Calculated properties

r2SCAN+rVV10 run on orthorhombic Pb2S2SeSn2Te [Amm2, no. 38] finished: mean atomic volume = 27.3 Å^3/atom
PBEsol run on tetragonal cobalt rhodium nickel silicide CoRhNi4Si6 [I4/mmm, no. 139] finished: mean atomic volume = 11.2 Å^3/atom
PBEsol run on monoclinic AsInS2Se2 [C2, no. 5] finished: mean atomic volume = 26.5 Å^3/atom
PET-OMat-S (machine-learned potential) run on Mg2Cd4S2Te3Se [C2] finished: mean atomic volume = 25.2 Å^3/atom
PET-MAD-S 1.6 (machine-learned potential) run on full-Heusler GeRu2Ti finished: mean atomic volume = 13.8 Å^3/atom
PET-OMat-S (machine-learned potential) run on tetragonal intermetallic Ta7VCr2Mn2 [I4mm, no. 107] finished: mean atomic volume = 15.5 Å^3/atom
r2SCAN run on triclinic Cd2CsORbSe2 [P-1, no. 2] finished: mean atomic volume = 28.7 Å^3/atom
PET-OMat-S (machine-learned potential) run on rhombohedral cadmium mercury zinc telluride CdHgZn3Te5 [R3m, no. 160] finished: mean atomic volume = 32.3 Å^3/atom
PBEsol run on tetragonal ordered Sn0.5Ge0.5O2 [I4_1md, no. 109] finished: mean atomic volume = 10.8 Å^3/atom
LDA run on trigonal Ge3SSe5 [P31m, no. 157] finished: mean atomic volume = 20.7 Å^3/atom
HSE06 run on cubic lanthanum chromium fluoride LaCrF6 [Fm-3m, no. 225] finished: mean atomic volume = 19.0 Å^3/atom
r2SCAN run on tetragonal ordered W2.5Mo0.5Ni [P-4m2, no. 115] finished: mean atomic volume = 14.5 Å^3/atom
PET-OMat-S (machine-learned potential) run on W2CoNi2Si4 [Imm2] finished: mean atomic volume = 14.2 Å^3/atom
PBEsol run on trigonal intermetallic Mn2Fe3Al4 [P-3m1, no. 164] finished: mean atomic volume = 11.8 Å^3/atom
HSE06 run on monoclinic ordered CaS0.8Se0.2 [C2/m, no. 12] finished: mean atomic volume = 23.8 Å^3/atom
HSEsol+SOC run on orthorhombic intermetallic LaAuGa2 [Cmcm, no. 63] finished: mean atomic volume = 20.2 Å^3/atom
r2SCAN run on Ni5Ag3 [Cmmm] (remark: doubtful) finished: mean atomic volume = 13.0 Å^3/atom
PBEsol run on orthorhombic ordered Sn0.75Ge0.25O2 [Immm, no. 71] finished: mean atomic volume = 11.5 Å^3/atom
HSE06 run on monoclinic ordered Rb0.4Na0.6Br [C2/m, no. 12] finished: mean atomic volume = 33.4 Å^3/atom
PET-OMat-S (machine-learned potential) run on tetragonal intermetallic Sc2HfIn [P4/mmm, no. 123] finished: mean atomic volume = 23.0 Å^3/atom
rev-vdW-DF2 run on monoclinic SSeTa [Pm, no. 6] finished: mean atomic volume = 20.5 Å^3/atom
PBEsol run on monoclinic tantalum oxide TaO2 [P2_1/c, no. 14] finished: mean atomic volume = 11.5 Å^3/atom [experimental value: TaO2 (I41/a): volume 11.31 Å³/atom (diffraction)]
PET-OMat-S (machine-learned potential) run on Mn2Fe4CoNi2Pd3 [Pmm2] finished: mean atomic volume = 13.0 Å^3/atom
PET-OMAD-S (machine-learned potential) run on TaNb3S8 [Immm] finished: mean atomic volume = 19.6 Å^3/atom